inverse perovskite Sm3InN: calculated and measured properties

Lattice constant a: measured: 4.908 Å (cubic) | calculated: GGA-PBE 5.008 Å; GGA-PBEsol 4.912 Å
Volume: measured: 23.64 Å³/atom (diffraction) | calculated: r²SCAN 24.05 Å³/atom; GGA-PBE 25.12 Å³/atom; PET-OMat-S (machine-learned potential) 24.34 Å³/atom